When unstrained BaTe (Fm-3m) is measured, the volume is 42.62 Å³/atom (diffraction).
Q: What does LDA give for rock-salt BaTe [Fm-3m] (-0.75% strain applied along the [110] axis)?
A: The volume is 40.4 Å³/atom.